DFT results

crystal	space group	system	method	remark	cell volume per atom [Å3/atom]	experiment
anatase TiO2	I41/amd	-	GGA-PBEsol	-	11	volume 11.35 Å³/atom (298 K, diffraction)
Na2AlI3	Immm	-	PET-OMat-S (machine-learned potential)	-	36	-
YSc2AlN4	R-3m	at 6 GPa	DFT-LDA	-	11	-
scheelite-type BaWO4	I41/a	-	DFT-LDA	-	16	-
Sn3GeS2Se6	P3m1	+1.2% uniaxial strain along [1-100]	SevenNet-0+D3(BJ) (machine-learned potential)	-	24	-
Ga2Al2BSb5	R3m	-	HSE	-	27	-
SnMoS4	Pm	-	rVV10	-	21	-
Ga2InAsS3	Cm	-	GGA-PBEsol	-	24	-
LaHfPt2Ge2	P-3m1	-	HSE	-	20	-
Pd3Au	I4/mmm	under 2 GPa pressure	SevenNet-0 (machine-learned potential)	-	16	-
L12 Pd3Sn	Pm-3m	+0.75% biaxial strain in the (111) plane	GGA-PBEsol	-	16	unstrained Pd3Sn (Pm-3m): volume 15.71 Å³/atom (diffraction)
Cu3Sn	I4/mmm	-	HSEsol	-	14	Cu3Sn (Cmcm): volume 14.28 Å³/atom (293 K, diffraction)
TiNbVW	F-43m	under 3 GPa pressure	HSE	-	16	-
ordered Sn0.8Ge0.2Se	R-3m	-	GAM	-	29	-
Nb2Ni2GeSi	P4mm	-	r²SCAN+rVV10	-	14	-
MgCdPbZnSe4	I-4	-	PBEsol+U	-	28	-
Pd3SnSe5	R3	-	r²SCAN	-	20	-
PtAgCu6	P4/mmm	-	EAM (force field)	-	13	-
CuAl3P2Se2	P-4m2	-	GGA-PBEsol	-	21	-
Nb6V4CrFe	C2/m	-	HSE	-	15	-
monoclinic Ga2O3	-	-	GGA-PBEsol	-	11	volume 10.44 Å³/atom (273 K, diffraction)
Sc2ZrZnCu2Al3	Amm2	-	GGA-PBEsol	-	17	-
HfV2SiC4	P3m1	-	SevenNet-l3i5 (machine-learned potential)	doubtful: it relaxed to a cell whose proportions differ from the given one's by over 8%	12	-
tetragonal double perovskite Sr2CdWO6	-	under 6 GPa pressure	DFT-LDA	-	13	-